DFT results

We ran r2SCAN meta-GGA on Mn₂Na₂OSe₂ (I4/mmm, #139) and found that its net magnetization is 0.00 μB per atom.
We ran r2SCAN meta-GGA on Li₅CN₃ (P3m1, #156) and found that its net magnetization is 0.00 μB per atom.
When IrBiSe (P3̄m1, #164) is calculated with r2SCAN+rVV10, the net magnetization is 0.00 μB per atom.
We ran r2SCAN+rVV10 on CrYN₂ (R3̄m, #166) and found that its net magnetization is 0.00 μB per atom.
We ran r2SCAN meta-GGA on NiZr₃O (Cmcm, #63) and found that its net magnetization is 0.00 μB per atom.
We ran r2SCAN meta-GGA on NdP₅ (P2₁/m, #11) (remark: 4f moments left out) and found that its net magnetization is 0.00 μB per atom.
We ran r2SCAN meta-GGA on ilmenite-type TiZnO₃ (R3̄, #148) and found that its net magnetization is 0.00 μB per atom.
We ran r2SCAN meta-GGA on K2C3O7 (P1) and found that its net magnetization is 0.00 μB per atom.
We ran r2SCAN+U on CrMn₂LiO₄ (Imma, #74) and found that its net magnetization is 0.38 μB per atom.
We ran GGA-PBE on Ta₂TbB₆ (P6/mmm, #191) (remark: 4f moments left out) and found that its net magnetization is 0.00 μB per atom.
When delafossite FeCuO₂ (R3̄m, #166) is calculated with r2SCAN meta-GGA, the net magnetization is 0.00 μB per atom. In the lab, it shows a saturation moment per atom of 1.25 μB (delafossite, rhombohedral, powder, in a saturating field, 8 K, pulsed-field magnetization).
We ran r2SCAN meta-GGA on Be₂CaN₂ (I4/mcm, #140) and found that its net magnetization is 0.00 μB per atom.